Computed values

With DFT-r2SCAN, we obtain for TiGa2 (I41/amd, No. 141) a calculated density of 6.74 g cm⁻³, a ΔE vs. competing phases of -25 meV per atom, an E_coh per atom of 3.94 eV per atom and a Fermi-level density of states of 0.31 per eV per atom.
With our DFT code (PBE), we obtain for Pd/Rh/Ag(111) under −1.5% strain an ε_d of -1.95 eV, a minimum exchange energy with the second layer of -0.12 eV, an OH adsorption energy relative to the scaling line of -0.12 eV and an oxygen reduction overvoltage of 1.23 V.
With r2SCAN+rVV10, we obtain for half-Heusler ZrRhBi a net magnetic moment μ of 0.00 μ_B/atom.
Calculations on the (110) surface of NaHf4PtPb2 (I4/mcm, No. 140) with DFT-r2SCAN yield an electron work function of 3.67 eV.
With VASP (PBE), we obtain for ⅔ CN + ⅓ As on the C face of 3C-SiC(111) at −1% strain a ΔE_graft of 0.471 eV per site, an ionization potential of 9.59 eV and an electron affinity of 8.30 eV.
With DD-r2SCANH with spin-orbit coupling, we obtain for NaTlBeF4 (I-4, No. 82) a minimum direct energy gap less the fundamental gap with the dielectric-dependent hybrid DD-r²SCANH of 0.40 eV.
With our DFT code (PBEsol), we obtain for Si: the Si(001) surface with 3 O added, structure 083e39 an energy difference ΔE with respect to the starting configuration of -4.62 eV.
With DFT-HSE06, we obtain for 2H-AgGaO2 (P63/mmc) a computed VBM–CBM gap of 2.09 eV. In experiments on AgGaO2 (R-3m), the optical gap is 2.38 eV (optical onset).
Calculations on NiCu2Zn3 (P4/mmm, No. 123) with DFT-r2SCAN yield a calculated density of 8.70 g cm⁻³, a ΔE vs. competing phases of 9 meV per atom, an E_coh per atom of 2.96 eV per atom and a Fermi-level density of states of 0.35 per eV per atom.
Calculations on the (10-11) surface of BiCuTeSe (P63mc, No. 186) with r2SCAN+rVV10 (remark: may be polar) yield a specific surface energy of 0.48 J/m².
With r2SCAN+rVV10, we obtain for BeNiF6 (R-3, No. 148) a net magnetic moment μ of 0.00 μ_B/atom.
With DFT-r2SCAN, we obtain for BiCdSbO6 (P312, No. 149) a net magnetic moment μ of 0.00 μ_B/atom.
Calculations on SrCa2N2 (P-3m1, No. 164) with DFT-r2SCAN yield a calculated density of 3.52 g cm⁻³, a ΔE vs. competing phases of 37 meV per atom and an E_coh per atom of 3.93 eV per atom.
Calculations on SnTe3O8 (Ia-3, No. 206) with DFT-r2SCAN yield a net magnetic moment μ of 0.00 μ_B/atom.
Calculations on tetragonal hafnium(II) hydride with DFT-r2SCAN yield an atomic volume of 8.6 Å³/atom. When it is measured, the volume is 8.77 Å³/atom (diffraction).
Calculations on Ba2SmInTe5 (Cmc21, No. 36) with DFT-HSE06 (remark: 4f levels left out) yield a computed direct band gap of 1.35 eV.
With DFT-r2SCAN, we obtain for Y3CNF2 (P21/m, No. 11) a net magnetic moment μ of 0.00 μ_B/atom.
With DFT-HSE06, we obtain for Cs2Mg2(SO4)3 (P213) a computed direct band gap of 7.96 eV.
Calculations on RbI4 (P21/c) (no spin) with r2SCAN+rVV10 yield a computed direct band gap of 1.95 eV.
With r2SCAN+D4, we obtain for β-hafnium nitride iodide a ΔE_f of -1.64 eV per atom.
Calculations on a crystal of CuGaS2 grown at anion share 1, copper share 1 and a temperature of 825 °C, with beryllium doping of 10^19.5 per cm³ with our DFT code (r2SCAN) yield a log₁₀ of the free-hole density n_h in cm⁻³ of 20.93, a base-10 logarithm of the compensating charge per cubic centimeter of 16.69 and a supersaturation of the dopant of -0.392 eV.
With DFT-r2SCAN, we obtain for thallium substituting for lead in Pb3Ta4O13 (R3m, No. 160) a full width at half maximum of the defect emission at 300 K of 0.55 eV and a defect Huang-Rhys factor S of 15.1.
Calculations on K2ZnO2 (Ibam, No. 72) with DFT-HSE06 yield a computed VBM–CBM gap of 3.72 eV.
With VASP (PBE), we obtain for H-terminated diamond (111) under −1% strain a ΔE_graft of 0.000 eV per site and an electron affinity of -0.958 eV.
With DFT-r2SCAN, we obtain for the (0001) surface of TlHf2ZrS6 (P-62m, No. 189) a specific surface energy of 0.02 J/m².
Calculations on the (100) surface of YbPt2Si2 (I4/mmm, No. 139) with DFT-r2SCAN yield a specific surface energy of 1.23 J/m².
With DFT-r2SCAN, we obtain for the (112) surface of Hf2PdH2 (I4/mmm, No. 139) an electron work function of 3.33 eV.
Calculations on KPt4Ga4 (I4/m, No. 87) with r2SCAN+rVV10 yield a ΔE_f of -0.53 eV per atom.
Calculations on Pd6As2Te (P-62m) with DFT-PBEsol yield a ΔE_f of -0.31 eV per atom.
With DFT-PBE, we obtain for gamma2′-AuCd a net magnetic moment μ of 0.00 μ_B/atom.
Calculations on ordered Ga1.5Al0.5O3 (Pna21, No. 33) with DFT-r2SCAN yield an atomic volume of 9.9 Å³/atom.
Calculations on NaAlTi2O6 (R-3, No. 148) with DFT-HSE06 yield a computed direct band gap of 5.01 eV.